First-principles data

Q: What does DFT (r2SCAN) give for AgAlSnSe4 in I-4?
A: The net magnetization is 0.00 μ_B/atom.

Task: estimate the r²SCAN+rVV10 result for YSi2 in P6/mmm.
Answer: average volume per atom 18.9 Å³ per atom
Measurements on it find a volume of 17.71 Å³/atom (diffraction).

Task: estimate the r²SCAN+rVV10 result for InSe3 in P1.
Answer: average volume per atom 28.9 Å³ per atom

Task: estimate the r²SCAN+rVV10 result for ScMg2Sn in I4/mmm.
Answer: average volume per atom 22.5 Å³ per atom

Task: estimate the r²SCAN, with HSE06's ε∞ result for Sr2LuRuO6 in P21/c.
Answer: εs 22.4

Task: estimate the hybrid DFT (HSE06) result for Rb3BS3 in P21/c.
Answer: calculated direct gap Eg^dir 3.67 eV and calculated Eg (with SOC) 3.67 eV

Task: estimate the r²SCAN, from the optical spectrum result for PrRe4Si2 in Cmmm.
Answer: ħω_p (Drude) 3.59 eV

Q: What does DFT (r2SCAN) give for a (11-21)-oriented surface of calcium monophosphide in P-62m (remark: may be polar)?
A: The E_surf is 0.97 J/m^2.

Q: What does DD-r²SCANH with spin-orbit coupling give for AgCdAlTe3 in Cm?
A: The DD-r²SCANH direct–fundamental gap difference Eg,dir − Eg is 0.00 eV.

Q: What does DD-r²SCANH with spin-orbit coupling give for enargite-type copper thiophosphate?
A: The DD-r²SCANH direct–fundamental gap difference Eg,dir − Eg is 0.09 eV.

Q: What does hybrid DFT (HSE06) give for Zn2GeSiP4 in I-4?
A: The calculated direct gap Eg^dir is 2.09 eV, the calculated Eg (with SOC) is 1.93 eV, the mass per unit volume is 3.76 g/cm³ and the formation energy ΔEcp relative to the most competing phases is 0 meV/atom.

Task: estimate the r²SCAN+DMFT at 600 K with a fixed double counting, paramagnetic, with an assumed rate for phonons result for SmCoGe in Pnma (remark: with mostly assumed scattering).
Answer: DMFT resistivity at 600 K 135 μΩ-cm and DMFT Seebeck coefficient at 600 K -9.1 μV/K